Computed values

Within B3LYP, Sr₂Sc₂O₅ (space group No. 123) is found to have a calculated smallest direct gap of 3.870 eV. Ba2AuO2Cl (space group R-3m) (-1% biaxial strain in the (11-20) plane) was studied in HSE06, where its calculated smallest direct gap equals 3.541 eV. Within BLYP, LaPbSbO₆ (space group No. 149) (at 15 GPa) is found to have a calculated smallest direct gap of 2.405 eV. rock-salt MgSe (-3% uniaxial strain along [111], other dimensions held) was studied in EV93, where its calculated smallest direct gap equals 3.104 eV. As measured, unstrained MgSe (zinc blende, F-43m) has a band gap of 4.05 eV (300 K). CsNa₂Au₃Bi₂ (space group No. 166) was studied in PBEsol, where its calculated smallest direct gap equals 0.234 eV. Ca₂BeSbBi (space group No. 36) was studied in DD-PBE0, where its calculated smallest direct gap equals 1.040 eV. Within HSE12, InAl2As3 (space group Imm2) is found to have a calculated smallest direct gap of 2.185 eV. Within HSE06, NaRhSe₂ (space group No. 164) is found to have a calculated smallest direct gap of 1.839 eV. AgInAt₄ (space group No. 82) (-1.6% biaxial strain in the (001) plane) was studied in HSE06, where its calculated smallest direct gap equals 2.092 eV. Within HLE16, Cu₂GaAlTe₂Se₂ (space group No. 5) is found to have a calculated smallest direct gap of 1.373 eV. LiMgRhH₆ (space group No. 216) was studied in r2SCAN+SOC, where its calculated smallest direct gap equals 3.887 eV. Within DD-r2SCANH, open-framework Si (Si24) (+1.6% uniaxial strain along [010], other dimensions held) is found to have a calculated smallest direct gap of 1.231 eV. In experiments on unstrained Si (Cmcm), the smallest direct gap is 1.51 eV (single crystal, optical absorption). Within TASK, MgZnSSe (space group No. 160) is found to have a calculated smallest direct gap of 3.247 eV. Within LDA, Cs2PtF4Cl2 (space group I4/mmm) is found to have a calculated smallest direct gap of 1.852 eV. Within DD-PBE0, wurtzite-kesterite Ag₂ZnSnS₄ is found to have a calculated smallest direct gap of 1.753 eV. Within HSE06, GeSi₅ (space group No. 156) (-2.25% biaxial strain in the (0001) plane, other dimensions held) is found to have a calculated smallest direct gap of 2.345 eV.